First-principles data

Within r2SCAN+U, Na4MnFeO6 [C2] is found to have a maximum local moment m_max of 3.41 μB, a saturation magnetic polarisation J_s of 0.00 T and a ferromagnetic stabilization energy relative to the lowest competing magnetic order of -21 meV per magnetic atom.
TiTc₂O₆ (titanium technetium oxide) [P-31m, trigonal] was studied in r2SCAN, where its cell volume per atom equals 10.5 Å³/atom.
Within an optimally tuned hybrid, CaF₂·6H₂O [C2, monoclinic] is found to have a theoretical energy gap of 10.64 eV.
AcGa₂Si₂ (actinium gallium silicide) [I4/mmm, tetragonal] was studied in r2SCAN, where its volumetric mass density equals 6.72 g/cm³, its cohesive energy (E_coh) equals 4.01 eV atom⁻¹ and its DOS at E_F equals 0.38 per eV per atom.
Within r2SCAN, Ti2FeNi [P4/mmm] is found to have a net spin moment of 0.11 μ_B/atom.
ScAl(OH)6 [R-3] was studied in PBE0, where its theoretical smallest direct gap equals 8.10 eV and its volumetric mass density equals 2.66 g/cm³.
the Pt-Cu-Be compound Pt₆CuBe [Fm-3m, cubic] was studied in r2SCAN, where its volumetric mass density equals 18.20 g/cm³, its decomposition energy (negative if stable) equals 88 meV atom⁻¹, its cohesive energy (E_coh) equals 5.42 eV atom⁻¹ and its DOS at E_F equals 0.72 per eV per atom.
MgAl₂O₅H₂ [C2/m, monoclinic] was studied in r2SCAN+D3, where its volumetric mass density equals 3.29 g/cm³ and its decomposition energy (negative if stable) equals 80 meV atom⁻¹.
In the lab, Fe2P (P-62m) shows a volume of 11.46 Å³/atom (diffraction). Fe₂P (iron phosphide) [P-62m, hexagonal] was studied in r2SCAN, where its cell volume per atom equals 10.9 Å³/atom.
Within r2SCAN, the Pt-Sn compound Pt₃Sn₄ [P6₃/mmc, hexagonal] is found to have a formation energy per atom of -0.49 eV atom⁻¹.
Within r2SCAN, Ba₃Fe₂RuO₉ (barium iron ruthenium oxide) [R-3m, rhombohedral] is found to have a cell volume per atom of 13.4 Å³/atom.
K₃Au₄Te₈ (potassium gold telluride) [P4/m, tetragonal] was studied in r2SCAN+rVV10, where its net spin moment equals 0.00 μ_B/atom.
Within r2SCAN, Li₂ZnO₂ (lithium zinc oxide) [Pc, monoclinic] is found to have a formation energy per atom of -1.80 eV atom⁻¹.
As measured, LiNbO3 (trigonal 3m, R3c) has a density of 4.64 g/cm³ (single crystal). Within r2SCAN, LiNbO₃ (lithium niobium oxide) [Ima2, orthorhombic] is found to have a volumetric mass density of 2.83 g/cm³, a decomposition energy (negative if stable) of 133 meV atom⁻¹ and a cohesive energy (E_coh) of 5.97 eV atom⁻¹.
the Cs-Au-Bi compound Cs₅AuBi₂ [I4/mcm, tetragonal] was studied in r2SCAN+rVV10, where its formation energy per atom equals -0.45 eV atom⁻¹.
Fe₇Mo₆ mu phase was studied in PBE, where its volumetric mass density equals 9.54 g/cm³, its decomposition energy (negative if stable) equals -6 meV atom⁻¹, its cohesive energy (E_coh) equals 5.57 eV atom⁻¹ and its DOS at E_F equals 0.99 per eV per atom.
Within r2SCAN+U, Ni₉O₁₀ (nickel oxide) [P-1, triclinic] is found to have a maximum local moment m_max of 1.67 μB, an absolute spin polarisation at the Fermi level of 100 % and a ferromagnetic stabilization energy relative to the lowest competing magnetic order of -44 meV per magnetic atom.
Within r2SCAN+U, Ba₃FeO₄ (barium iron oxide) [R-3c, rhombohedral] is found to have a formation energy per atom of -2.57 eV atom⁻¹.
Na3YV2O8 [P-3m1] was studied in r2SCAN+rVV10, where its formation energy per atom equals -2.71 eV atom⁻¹.
Within r2SCAN, K₂AgF₄ (potassium silver fluoride) [Cmce, orthorhombic] (remark: the magnetic order is undecided) is found to have a net spin moment of 0.14 μ_B/atom.
BaMnO₂ (barium manganese oxide) [P3₁21, trigonal] (double counting: following, kelvin: 600) was studied in PBEsol+DMFT at 600 K, paramagnetic, where its paramagnetic bandgap E_g calculated with DMFT equals 2.5 eV, its largest PM-state long-lived site magnetic moment along one axis calculated with DMFT equals 4.7 μB and its maximum instantaneous local moment along a single axis (DMFT) equals 4.77 μB.
Within r2SCAN, Mn₂FeSi (manganese iron silicide) [I-4m2, tetragonal] is found to have a formation energy per atom of -0.23 eV atom⁻¹.
the Fe-Ga-Sn compound Fe₆GaSn [Fm-3m, cubic] was studied in PBE, where its maximum local moment m_max equals 2.34 μB, its saturation magnetic polarisation J_s equals 1.52 T, its absolute spin polarisation at the Fermi level equals 58 % and its ferromagnetic stabilization energy relative to the lowest competing magnetic order equals 142 meV per magnetic atom.
Measurements on BP (F-43m) find a density of 2.97 g/cm³ (cubic, theoretical density). Measurements on BP (F-43m) find a smallest direct gap of 4.25 eV (film, photo- and electroreflectance). Within HSE06, c-BP is found to have a theoretical smallest direct gap of 4.35 eV, a volumetric mass density of 3.00 g/cm³ and a decomposition energy (negative if stable) of -303 meV atom⁻¹.
Bi2F9 [R-3] was studied in HSE06, where its theoretical energy gap equals 4.62 eV.
BaCdOS [P63mc] was studied in r2SCAN, where its valence-band-edge weight projected onto oxygen p orbitals equals 60 %.
When MnF2 (rutile, P42/mnm) is measured, the band gap is 9.0 eV. α-PbO2-type MnF₂ was studied in r2SCAN+rVV10, where its theoretical energy gap equals 2.93 eV.
Experiment gives MnO2 (pyrolusite, P42/mnm) a band gap of 0.25 eV. MnO2 [Cmcm] was studied in r2SCAN+U, where its theoretical smallest direct gap equals 1.80 eV.
Within PBE, LiMgPdH₆ (lithium magnesium palladium hydride) [F-43m, cubic] is found to have a net spin moment of 0.00 μ_B/atom.
Within r2SCAN, MgVO₃ (magnesium vanadium oxide) [C2/m, monoclinic] is found to have a net spin moment of 0.00 μ_B/atom.
Within r2SCAN, the Mn-Fe-Ni compound Mn₄FeNi₅ [P4/m, tetragonal] is found to have a maximum local moment m_max of 3.77 μB, a saturation magnetic polarisation J_s of 2.18 T, an absolute spin polarisation at the Fermi level of 48 % and a ferromagnetic stabilization energy relative to the lowest competing magnetic order of 42 meV per magnetic atom.
Within PBE, Sc5Tl3 [P63/mcm] is found to have a theoretical energy gap of 0.00 eV.